DFT results

Q: What does HSE06+D3 give for an ultrathin sheet of Ag2CdP2S6 [C2/c, No. 15] (1L nanosheet)?
A: The mean electron effective mass is 0.22 m_e.

Task: estimate the rVV10 result for ReSTe [P-1].
Answer: volume 22.8 Å³/atom
Experiment gives ReSTe (F-43m) a volume of 21.19 Å³/atom (diffraction).

Q: What does HISS give for BaIrIn4 [Pmma, No. 51]?
A: The volume is 25.2 Å³/atom.
In the lab, it shows a volume of 25.03 Å³/atom (273 K, diffraction).

Task: estimate the MACE-MPA-0 (machine-learned potential) result for a neutral nitrogen vacancy (VN) (next to 3 Al and 1 Ga) in YGaAl6N8 [P-42m, No. 111] (32-atom cell, chemical potentials of the pure elements).
Answer: formation energy 4.44 eV

Task: estimate the HSE12s result for a copper-on-tantalum substitution (CuTa) in M-yttrium orthotantalate (Cu doping level: 12.5%) (remark: doubtful: a hybrid seldom loses a moment, so this one has probably kept a false state from its start).
Answer: theoretical widest gap near the Fermi level 2.690 eV, theoretical gap between filled and empty levels 2.539 eV, net spin moment of the cell 0.000 μB and largest spin moment on one atom 1.146 μB
Experiment gives undoped YTaO4 (C2/c) a band gap of 5.0 eV (transmittance).

Q: What does DFT-r2SCAN give for the (3 1 1) face of L12 PtNi3 (4.3 Å thick)?
A: The theoretical band gap is 0.00 eV.

Q: What does PBEsol+D3 give for the (100) surface of CdZn2SeTe2 [I-4m2] (8.6 Å film)?
A: The theoretical band gap is 1.52 eV.

Q: What does HISS give for an ultrathin sheet of WMoS2Te2 (remark: doubtful)?
A: The electron affinity is 3.26 eV.

Q: What does TM give for Ru7Rh2Ni [P3m1, No. 156] (remark: doubtful: it includes the strain energy of another functional's geometry)?
A: The formation energy is 0.03 eV/atom.

Q: What does r²SCAN+SOC give for Ba2MgAs2 [Cmc21, No. 36]?
A: The hole mass (harmonic mean over directions) is 0.429 m_e.

Q: What does HISS give for a neutral tantalum-on-ruthenium antisite defect (TaRu) (next to 2 Ta and 6 Ti) in Ti5TaRu6 [Immm, No. 71] (supercell size: 24 atoms) (remark: doubtful: the average over energy may be far from the value at the Fermi level itself, and can even change the other way)?
A: The density of states within about 0.4 eV of the Fermi level is 0.240 states/eV per atom.

Q: What does DFT-PBEsol give for the (010) surface of Ga2AlNAs2 [Cm] (3.7 Å film)?
A: The surface energy is 0.53 J/m2.